Simulation summary

Task: estimate the HSE06+D3 result for HfPtSSe3 (P3m1) (+1.5% biaxial strain in the (0001) plane).
Answer: strain perpendicular to the (0001) plane -1.398 %

Q: What does r²SCAN+D4 give for Cu2 La1 Lu1 O2 Se2 (P4mm, #99) (biaxially strained by +2% in the (100) plane)?
A: The strain-induced change in total energy is 7.039 meV/atom and the average in-plane stress (tensile positive) is 3.281 GPa.

Task: estimate the MEAM (force field) result for Ir (uniaxial [110] strain of -0.8%).
Answer: strain-induced change in total energy 1.704 meV/atom and σ_uniaxial (tensile > 0) -4.882 GPa

Task: estimate the DFT-r2SCAN result for SrV2O6 (C2/m) (+1.6% biaxial strain in the (010) plane).
Answer: lowest Γ-point phonon frequency excluding acoustic modes (imaginary reported as negative) 78.94 1/cm, relative permittivity εr (electronic contribution, averaged over directions) 4.367 and polarization-averaged long-wavelength refractive index 2.090

In the lab, ZrSiO4 (I41/amd) shows a C44 of 113.5 GPa (zircon, 293 K, resonant ultrasound spectroscopy), a Poisson's ratio of 0.25 (zircon, 298 K), a longitudinal speed of sound of 8.935 km/s (zircon, single crystal, 298 K, Hill average from single-crystal elastic constants, ultrasonic pulse), a transverse speed of sound of 4.828 km/s (zircon, single crystal, 298 K, Hill average from single-crystal elastic constants, ultrasonic pulse) and a Debye temperature of 725 K (zircon, from elastic constants).
Task: estimate the DFT-PBEsol result for zircon (ZrSiO4).
Answer: elastic stiffness c44 103.9 GPa, ν (Hill average) 0.300, longitudinal sound speed in the polycrystalline material 8.752 km/s, transverse wave speed cT in a polycrystalline solid 4.675 km/s and Debye temperature from elastic constants 700.9 K

Q: What does vdW-DF-cx give for Fe2Pd4CuPt (Cmmm) (remark: doubtful: it includes the strain energy of another functional's geometry)?
A: The E_f is -0.09 eV atom⁻¹.

Q: What does CHGNet 0.3.0 (machine-learned potential) give for CuSnF6 (P-1) (-3% uniaxial strain along [010])?
A: The lowest Γ-point phonon frequency excluding acoustic modes (imaginary reported as negative) is 81.09 1/cm.

Task: estimate the DFT-r2SCAN result for Ta2MoSi6 (tantalum molybdenum silicide) (C222, #21).
Answer: volume 14.1 A^3/atom

Q: What does PET-OMat-S+D3(BJ) (machine-learned potential) give for chalcopyrite MgSiAs2 (I-42d) (-2% biaxial strain in the (110) plane)?
A: The Tr(κL)/3 at 300 K is 8.010 W/mK, the κph(300 K) perpendicular to the c axis is 8.090 W/mK, the c-axis lattice thermal conductivity at 300 K is 7.850 W/mK and the mean phonon thermal conductivity κph at 300 K, excluding phonon-isotope scattering is 8.083 W/mK.

Task: estimate the AM05 result for Ag1 Cd1 Ga1 Hg1 Te4 (I-4, #82).
Answer: E_f -0.27 eV atom⁻¹

Task: estimate the DFT-PBEsol result for Y3AgAl3Si2 (yttrium silver aluminum silicide) (P-62m, #189).
Answer: polycrystalline shear modulus in the Voigt-Reuss-Hill approximation 57.16 GPa, E_VRH 142.2 GPa, elastic stiffness c11 146.4 GPa, elastic stiffness c12 62.95 GPa, elastic stiffness c13 60.91 GPa and elastic stiffness c33 171.4 GPa

Q: What does DFT-HSE06 give for ZrTi4VN6 (zirconium titanium vanadium nitride) (P3m1, #156)?
A: The E_f is -1.67 eV atom⁻¹.